Measurements on Zn5La (P6/mmm) find a volume of 18.36 Å³/atom (296 K, diffraction).
Q: What does DFT (PBEsol) give for Zn5La (P6/mmm, No. 191)?
A: The volume is 17 Å³ per atom.

Q: What does revPBE give for NbTaLi2O6 (R-3, No. 148)?
A: The theoretical smallest direct gap is 3.092 eV.

Task: estimate the LAK result for VSiC2 (P3m1, No. 156).
Answer: formation energy -0.1 eV per atom

Experimentally, unstrained Be2RbBO3F2 (R32) has an optical gap of 8.18 eV (UV absorption edge).
Task: estimate the PW91 result for Be2RbBO3F2 (R32, No. 155) ((0001) biaxial strain, ε_∥ = -3.6%, ε_⊥ = 0).
Answer: theoretical smallest direct gap 6.284 eV

Q: What does PET-OMat-S (machine-learned potential) give for Ta2SrBaO6 (Amm2, No. 38) (at 16 gigapascals)?
A: The volume is 13 Å³ per atom.

In the lab, CrLaGe3 (P63/mmc) shows a volume of 19.20 Å³/atom (295 K, diffraction).
Task: estimate the DFT (PBE) result for CrLaGe3 (P63/mmc, No. 194) (moments aligned ferromagnetically).
Answer: volume 19 Å³ per atom

Task: estimate the RPBE result for Zr2TaHfSi4 (Pmmm, No. 47) (remark: doubtful: it includes the strain energy of another functional's geometry).
Answer: formation energy -0.4 eV per atom

Q: What does DFT (PBEsol) give for Al3Ta2 (P4/m, No. 83)?
A: The density is 9.156 g/cm³, the mean distance to the nearest neighbour is 2.697 Å, the lattice constant a is 6.279 Å, the lattice constant c is 4.074 Å and the mean distance from the Al site to its 12 nearest neighbours is 2.832 Å.